Simulation summary

formula	symmetry	case	method	remark	result	observed
sodium copper mercury telluride (NaCuHgTe2)	P-4m2, No. 115	-	SCAN	-	volume per atom 27.9 Å³/atom	-
AuFeTe2	P-3m1	-	PBE	-	net spin moment 0.00 μ_B/atom	-
lithium cobalt niobium oxide (Li2Co3NbO8)	P63mc, No. 186	-	PBE	-	a 5.763 Å; c 9.344 Å; mass density 5.085 g/cc; average nearest-neighbor distance 1.889 Å; shortest bond length from Li to its first coordination sphere 1.769 Å; maximum distance from Li to its first-shell neighbors 2.026 Å	-
W2STe3	P3m1, No. 156	-	optB88-vdW	-	E_f -0.18 eV atom⁻¹	-
lithium zirconium nitride (Li2ZrN2)	P-3m1, No. 164	uniaxially strained by +1.5% along [11-20]	HSE06@PBE	-	calculated smallest valence-to-conduction band gap at the same k-point 3.734 eV	-
LaCeBr6	P-6	-1.5% uniaxial strain along [0001]	PBE	doubtful	ΔE vs. the undeformed cell 0.479 meV/atom	-
Rb2Pd3Se4	Fddd	-0.75% biaxial strain in the (001) plane	PBEsol	-	volume per atom 26.1 Å³/atom	-
fcc cobalt	-	-	PBEsol	-	volume per atom 10.4 Å³/atom	volume = 11.13 Å³/atom (diffraction)
cadmium magnesium tungsten oxide (CdMgW2O8)	P2, No. 3	-	PBE	doubtful	hole effective mass mh* harmonically averaged over directions 2.381 m₀	-
KGaSSe	-	sheet	MS2	doubtful	workfunction 7.31 eV	-
titanium iridium oxide (TiIr3O8)	C2/m, No. 12	-	SevenNet-l3i5 (machine-learned potential)	-	K0 232 GPa	-
Ti2GeO	Cmmm, No. 65	-	PBE	-	calculated bandgap energy 0.00 eV	-
InB2N2As	Cm, No. 8	-	PET-OMAD-S (machine-learned potential)	-	volume per atom 16.1 Å³/atom	-
ScTaAl2	Pmn21	+1% biaxial strain in the (001) plane	PBEsol	-	a 3.807 Å; cell length b 7.536 Å; c 5.171 Å; mass density 6.266 g/cc; average nearest-neighbor distance 2.651 Å; shortest bond length from Ta to its first coordination sphere 2.692 Å	-
barium ruthenium tantalum oxide (Ba2RuTaO6)	Fm-3m, No. 225	uniaxially strained by +3% along [001]	PBE	-	net spin moment 0.10 μ_B/atom	-
strontium calcium palladium arsenide (SrCaPd4As4)	C2/m, No. 12	-	PBEsol	-	E_f -0.78 eV atom⁻¹	-